Simulation summary

GeS in #160 / PET-OMat-S (machine-learned potential) / volume per atom: 21.1 Å3/atom [measured: GeS (Pnma): volume 20.54 Å³/atom (diffraction)]
zincblende InP in #216, uniaxial strain ε = -2.4% along [110] / TPSS / calculated minimum direct band gap: 0.526 eV [measured: unstrained InP (F-43m): band gap 1.35 eV (300 K)]
bcc Ta, -0.5% (001) biaxial strain / PET-MAD-S 1.6 (machine-learned potential) / volume per atom: 18.1 Å3/atom [measured: unstrained Ta (Im-3m): volume 18.01 Å³/atom (diffraction)]
ScAl2N3 in #119, uniaxial strain ε = -1.5% along [110] / PBEsol / volume per atom: 11.6 Å3/atom
half-Heusler TiNiSi, uniaxial strain ε = -1.2% along [001] / TASK (remark: doubtful) / m_e*: 0.89 mₑ
Mo2RhPt in P4mm / r2SCAN / single-crystal elastic constant C13: 207.6 GPa / single-crystal elastic constant C33: 405.2 GPa / single-crystal elastic constant C44: 91.51 GPa / direction-averaged Drude plasma frequency: 5.878 eV / ab-plane unscreened plasma frequency: 6.523 eV / c-axis Drude plasma frequency: 4.309 eV
KN3 in R-3m / HSE06@PBE / calculated band gap: 5.39 eV
WCo2Al in #123 / LDA / ΔH_f: -0.35 eV/atom
NaMgAs in #129, +1% (001) biaxial strain / GW (G0W0@PBE) / calculated minimum direct band gap: 1.844 eV
3R-AgInO2, under an applied pressure of 16 GPa / PBEsol / volumetric change: -10.16 %
K3P in #225 / r2SCAN+D3(BJ) / calculated band gap: 1.45 eV
2H-CuScO2 in P63/mmc / PET-OMAD-S (machine-learned potential) / lowest ω_opt(Γ) (< 0 if imaginary): 28.71 1/cm